Calculated properties

r2SCAN gives In4AlP3Sb2 [Imm2, #44] an effective mass of electrons of 0.06 m_0.
PBEsol predicts that Pd2Ni3GeSi3 [Amm2, #38] (shear strain of +1.2% between the [010] and [100] directions) has a strain energy of 0.358 meV atom⁻¹ and a shearing stress of 0.721 GPa.
PET-OMAD-S (machine-learned potential) gives AgBiTe2 [R-3m, #166] (initial space group P-3m1) a V/N of 28.2 Å³ per atom. When AgBiTe2 (P-3m1) is measured, the volume is 29.89 Å³/atom (diffraction).
SevenNet-0 (machine-learned potential) gives Co5Ni3Pd2 [Amm2, #38] a formation energy from the elements of 0.07 eV/atom.
MACE-MPA-0 (machine-learned potential) predicts that GaBSbAs [Pmm2, #25] (remark: doubtful: it relaxed to a cell whose proportions differ from the given one's by over 8%) has a V/N of 20.5 Å³ per atom.
r2SCAN0 gives orpiment (As2S3) ((010) biaxial strain, ε = +2%) a calculated minimum vertical band gap of 3.892 eV. In experiments on unstrained As2S3 (phase not stated), the smallest direct gap is 2.9 eV (single crystal, 10 K, strong direct-transition edge, optical absorption).
PBEsol gives Fe3Pt2 [P63/mmc, #194] a V/N of 15.8 Å³ per atom.
r2SCAN gives CaPbSn2Te4 [Cmmm, #65] a V/N of 33.3 Å³ per atom.
PBEsol gives O3-LiCrO2 (under uniaxial strain of +1.6% in the [0001] direction) (remark: not the ground state) a net spin moment of 0.75 μB per atom.
LDA predicts that CH2ClI [Pna21, #33] ((001)-plane biaxial strain: +1%, cell clamped out of plane) has a hole effective mass (harmonic mean over directions) of 3.029 m_0.
HSE06 gives BeMg2Te3 [Cmc21, #36] a calculated minimum vertical band gap of 3.511 eV and an optical transition energy (median) of 5.777 eV.
vdW-DF-cx gives Ti4ZnRh [P4/nmm] (at 16 GPa) a density of states within about 0.4 eV of the Fermi energy of 0.679 states/eV per atom.
LDA predicts that Ba2Mo2PO5 [P4/mmm, #123] (remark: doubtful: it includes the strain energy of another functional's geometry) has a formation energy from the elements of -2.33 eV/atom.
HSE06 gives WMn4Al [F-43m, #216] (remark: doubtful) a lowest zone-center optical phonon frequency (negative if imaginary) of -93.65 1/cm.
AM05 gives In5BNAs5 [Cm, #8] a density of states within about 0.4 eV of the Fermi energy of 0.155 states/eV per atom.
r2SCAN predicts that H3GaNF3 [Aem2] (+2.25% biaxial strain in the (010) plane) has an effective mass of electrons of 0.54 m_0.